{"formula": "NiAl₄(110) slab", "sg": "#87", "case": "4.3 Å film", "xc": "DFT (PBE)", "surface energy [J/m²]": 1.16}
{"formula": "HfO2", "sg": "P42/nmc", "case": "(100) surface, 9.0 Å film", "xc": "DFT (PBE)", "mean nearest-neighbour (NN) spacing [angstrom]": 2.063, "extent of the slab's atomic coordinates along the surface normal [angstrom]": 7.360, "minimum interatomic distance [angstrom]": 2.008}
{"formula": "ordered Sn₀.₅Ge₀.₂₅Si₀.₂₅(11-20) slab", "sg": "#160", "case": "8.6 Å film, hydrogen-capped", "xc": "r2SCAN+D3(BJ)", "ionization energy [eV]": 4.66}
{"formula": "Au3In", "sg": "Pmmn", "case": "(100) surface, 4.7 Å film", "xc": "SevenNet-0 (machine-learned potential)", "surface energy [J/m²]": 0.33}
{"formula": "SiC₇", "sg": "#111", "case": "neutral Si vacancy defect (VSi), under -1% of biaxial strain in the (001) plane, 32-atom cell", "xc": "DFT (PBE)", "average nearest-neighbor outward relaxation at the defect site [angstrom]": -0.041, "maximum host-atom displacement [angstrom]": 0.064}
{"formula": "Sc₃TaO₇", "sg": "#20", "xc": "MACE-MPA-0 (machine-learned potential)", "heat of formation [eV per atom]": -3.43}
{"formula": "AlB2-type scandium diboride(11-20) slab", "case": "4.7 Å film", "measured": "work function = 5 eV (single crystal, (11-20) face, synchrotron X-ray photoemission)", "xc": "DFT (PBEsol)", "work function [eV]": 4.05}
{"formula": "half-Heusler yttrium platinum bismuthide", "case": "neutral Bi interstitial (Biᵢ), 24-atom cell, from the pure elements", "xc": "PET-OMat-S (machine-learned potential)", "formation energy [eV]": 3.60}